diaspore-type GaO(OH) by DD-r2SCANH with spin-orbit coupling -> DD-r²SCANH direct–fundamental gap difference E_g,dir − E_g 0.00 eV
monoclinic Cd2NiTeO6 [P21/c] by r2SCAN+U -> bulk modulus B_0 166 GPa
Sr23PdSn4O32 [Cmmm] by r2SCANh -> calculated band gap 2.45 eV
Ti2SnO6 [P-31m], Sb on Sn's site by the study of a defect (r2SCAN, against HSE06's band edges) -> E_form (mid-gap Fermi level, growth conditions favoring the defect) -1.05 eV
tetragonal Be15AlSi16As32 [I-4] by DFT (r2SCAN) -> G-modulus 55 GPa, modulus of elasticity in tension 134 GPa
Ag2AlBO4 [I-4] by the study of doping limits (r2SCAN, against HSE06's band edges) -> n-type Fermi-level pinning position below the conduction band edge 0.77 eV, p-type pinning energy relative to the VBM -0.13 eV
Heusler ScAg2In by DFT (r2SCAN) -> volume per atom 19.1 Å3/atom; vs observed: volume = 18.97 Å³/atom (diffraction)
Ho2GaSi [P21/m] by DFT-PBEsol -> volume per atom 21.6 Å3/atom
hexagonal Ti3Nb2Ge3 [P63/mcm] by DFT (r2SCAN) -> volume per atom 16.8 Å3/atom
hexagonal Na3Sc2Pb3 [P63/mcm], (11-22) slab by DFT (r2SCAN) -> surface energy per unit area 0.60 J m-2
tetragonal Ta2Sn [I4/mmm] by DFT (r2SCAN) -> particle elongation (Gibbs–Wulff construction) 1, particle flatness (Wulff model) 1.013, area fraction of the dominant facet family in the Wulff shape 46 %, Wulff-averaged surface energy 1.80 J m-2, nanoparticle formation energy (size 5 nm) 0.246 eV/atom, sphericity Ψ of the equilibrium particle shape 0.91
tetragonal MgCd4O5 [I4/m], (310) slab by DFT (r2SCAN) -> surface energy per unit area 0.79 J m-2
NiAs-type TiSe by DFT (r2SCAN) -> site magnetic moment (max.) 1.03 Bohr magnetons, saturation magnetization 0.00 T, magnitude of the spin polarization at the Fermi level 0.00 %, energetic preference for ferromagnetism over the lowest-lying alternative ordering -61 meV per magnetic atom
cubic MnRh2O4 [Fd-3m], (311) slab by r2SCAN+U+rVV10 -> surface energy per unit area 1.97 J m-2
MnP-type MoAs [Pnma] by DFT-PBEsol -> D_calc 8.95 g/cc, signed distance to the hull of all other phases (positive above) 35 meV atom⁻¹, density of states at the Fermi level 0.55 per eV per atom
LiIrSn4 [I4/mcm] by r2SCAN+rVV10 -> D_calc 9.09 g/cc, signed distance to the hull of all other phases (positive above) -35 meV atom⁻¹, atomisation energy per atom 4.16 eV/atom, density of states at the Fermi level 0.20 per eV per atom
double perovskite Ba2CaOsO6, u: 7.5, double counting: following, kelvin: 600 by r2SCAN+DMFT at 600 K with U = 7.5 eV, paramagnetic -> PM-state E_gap (DMFT) 0.0 eV, largest PM-state long-lived site magnetic moment along one axis calculated with DMFT 1.47 Bohr magnetons, largest unscreened (instantaneous) local moment along one axis within DMFT 2.08 Bohr magnetons
cubic Cd2Nb2O7 [Fd-3m] by DFT (r2SCAN) -> formation energy from the elements -2.35 eV/atom
Dy3InN [Pm-3m], (210) surface by DFT (r2SCAN) -> surface energy per unit area 1.52 J m-2
Mn3WO6 [R-3], (11-20) surface by r2SCAN+rVV10 (remark: about 0.8 eV less on a face of like energy) -> semilocal EA 3.35 eV, E_vac − E_VBM (semilocal DFT) 4.70 eV
YHf5N6 [C2/m] by DFT (r2SCAN) -> G-modulus 166 GPa, modulus of elasticity in tension 410 GPa
Tm4As3Se [I4/mmm], (001) surface by DFT (r2SCAN) -> surface energy per unit area 0.77 J m-2
HfSeI [P42/mmc], (001) surface by r2SCAN+rVV10 -> surface energy per unit area 0.35 J m-2
Ti2Te [Pnma] by DFT (r2SCAN) -> G-modulus 59 GPa, modulus of elasticity in tension 151 GPa
triclinic Ag13Ga2 [P-1] by r2SCAN+rVV10 -> bulk modulus B_0 110 GPa
monoclinic YPt8P2 [C2/m], (001) slab by DFT (r2SCAN) -> work function Φ 5.19 eV
delafossite CuCoO2 [R-3m] by DFT (r2SCAN) -> bulk modulus B_0 206 GPa
tetragonal Sr9Sn3O2 [P4/mmm] by r2SCAN+rVV10 -> volume per atom 29.8 Å3/atom
rhombohedral KHoSe2 [R-3m] by DD-r2SCANH (remark: 4f levels left out) -> calculated band gap 3.37 eV
rhombohedral CaPb3Te4 [R-3m] by r2SCAN+rVV10 -> formation energy from the elements -0.83 eV/atom
Ta12Al3BC8 [P-62m], no spin by DFT (r2SCAN) -> volume per atom 12.8 Å3/atom
chalcopyrite AgInS2 by an optimally tuned hybrid with spin-orbit coupling -> calculated band gap 1.77 eV; vs observed: band gap = 1.87 eV (chalcopyrite, 300 K)